First-principles data

With HSE06, we obtain for Na2GaH5 [P4/mmm] a theoretical density of 2.030 g cm⁻³, a mean nearest-neighbour distance of 1.949 Å, a cell parameter a of 5.354 Å, a lattice parameter c of 3.446 Å and a mean distance between the gallium site and the 6 closest atoms of 1.744 Å. Calculations on rhombohedral Sn₂Ge₅Se₇ [R3̄m] with r2SCAN yield a theoretical density of 5.811 g cm⁻³, a mean nearest-neighbour distance of 2.847 Å, a cell parameter a of 4.047 Å, a lattice parameter c of 69.72 Å and a mean distance between the selenium site and the 6 closest atoms of 2.867 Å. With r2SCAN, we obtain for orthorhombic Ta₃W₂Ni [Cmmm] a theoretical density of 16.63 g cm⁻³, a mean nearest-neighbour distance of 2.727 Å, a cell parameter a of 4.479 Å, a b of 13.34 Å, a lattice parameter c of 3.240 Å and a mean distance between the tungsten site and the 14 closest atoms of 2.947 Å. Calculations on tetragonal FePbGe [P4₂/mcm] with r2SCAN yield a theoretical density of 9.774 g cm⁻³, a mean nearest-neighbour distance of 2.697 Å, a cell parameter a of 6.606 Å and a lattice parameter c of 5.227 Å. Calculations on tetragonal Ti₅Te₄ [I4/m] with PBEsol yield a theoretical density of 5.987 g cm⁻³, a mean nearest-neighbour distance of 2.715 Å, a cell parameter a of 8.995 Å, a lattice parameter c of 5.141 Å and a mean distance between the tellurium site and the 6 closest atoms of 2.769 Å. When it is measured, a = 10.164, c = 3.772 Å (tetragonal). With r2SCAN, we obtain for tetragonal Cu₃Bi [I4/mmm] a theoretical density of 10.56 g cm⁻³, a mean nearest-neighbour distance of 2.810 Å, a cell parameter a of 3.981 Å, a lattice parameter c of 7.932 Å and a minimum pair distance r_min around Bi sites of 2.810 Å. Calculations on orthorhombic Zr₃TiSe₈ [Imm2] with HSE06 yield a theoretical density of 5.170 g cm⁻³, a mean nearest-neighbour distance of 2.568 Å, a cell parameter a of 9.004 Å, a b of 9.017 Å and a lattice parameter c of 15.09 Å. With r2SCAN, we obtain for Cu12Si5 [R32] a theoretical density of 7.308 g cm⁻³, a mean nearest-neighbour distance of 2.433 Å, a cell parameter a of 6.875 Å, a lattice parameter c of 15.04 Å and a Cu-site bond distance averaged over the first neighbor shell of 2.636 Å. Calculations on tetragonal MgSn₂O₃ [P4mm] with rev-vdW-DF2 yield a theoretical density of 4.773 g cm⁻³, a mean nearest-neighbour distance of 2.116 Å, a cell parameter a of 3.870 Å, a lattice parameter c of 14.39 Å and a mean distance between the magnesium site and the 4 closest atoms of 1.993 Å. With r2SCAN, we obtain for tetragonal WRu₈ [I4/mmm] a theoretical density of 13.25 g cm⁻³, a mean nearest-neighbour distance of 2.672 Å, a cell parameter a of 8.089 Å, a lattice parameter c of 3.801 Å and a mean distance between the tungsten site and the 12 closest atoms of 2.707 Å. With r2SCAN, we obtain for ScSi2 [P6/mmm] a theoretical density of 3.318 g cm⁻³, a mean nearest-neighbour distance of 2.520 Å, a cell parameter a of 3.996 Å, a lattice parameter c of 3.659 Å and a minimum pair distance r_min around Sc sites of 2.944 Å. Experimentally, ScSi2 (P6/mmm) has a = 3.66, c = 3.87 Å (diffraction). With PBEsol, we obtain for triclinic FeNiPt₂ [P1̄] a theoretical density of 15.89 g cm⁻³, a mean nearest-neighbour distance of 2.577 Å, a cell parameter a of 4.613 Å, a b of 5.258 Å, a lattice parameter c of 5.275 Å and a mean distance between the iron site and the 12 closest atoms of 2.644 Å. When FeNiPt2 (ferronickelplatinum, P4/mmm) is measured, the density is 15.39 g/cm³ (calculated from X-ray cell).